Crystal & Space group & System & Theory & Remark & Static dielectric constant ε$_{0}$ & experimental value \\
\hline
Cd3InGa2P3Se3 & Cm & - & PBEsol & doubtful & 13.0 & - \\
Ba2GaTaO6 & Fm-3m & on the lattice of Ba2InTaO6 & r²SCAN+D3(BJ)-ATM & - & 169.6 & - \\
red ZnP$_{2}$ & - & strained +4.5% in shear between [001] and [100] & PBEsol & - & 11.2 & unstrained ZnP2 (P21/c): static permittivity 10.1 (along b) \\
triclinic Lu$_{3}$CuO$_{6}$ & P$\bar{1}$, triclinic & - & r²SCAN+D4 & doubtful & 16.1 & - \\
RaMgPH & P3m1 & +0.5% biaxial strain in the (0001) plane & r²SCAN+D3(BJ) & - & 13.8 & - \\
tetragonal Cs$_{2}$PbCl$_{2}$At$_{2}$ & I4/mmm, tetragonal & - & r2SCAN & - & 10.9 & - \\
hexagonal BaCdOSe & P6$_{3}$mc, hexagonal & - & LDA & - & 11.4 & - \\
NaSc2BiO6 & R3 & at 8 GPa & r2SCAN & - & 12.7 & - \\
tetragonal Sr$_{4}$CaS$_{5}$ & I4/mmm, tetragonal & - & PBEsol & - & 12.2 & - \\
ScSnIO6 & P312 & +2.4% biaxial strain in the (0001) plane & PBEsol & doubtful: two programs disagree under PBEsol & 43.2 & - \\
CuNbO3 & C2/m & +0.8% biaxial strain in the (001) plane & r2SCAN & doubtful & 18.2 & - \\
rhombohedral MgLu$_{2}$SiO$_{6}$ & R$\bar{3}$, rhombohedral & - & PBEsol & - & 23.9 & - \\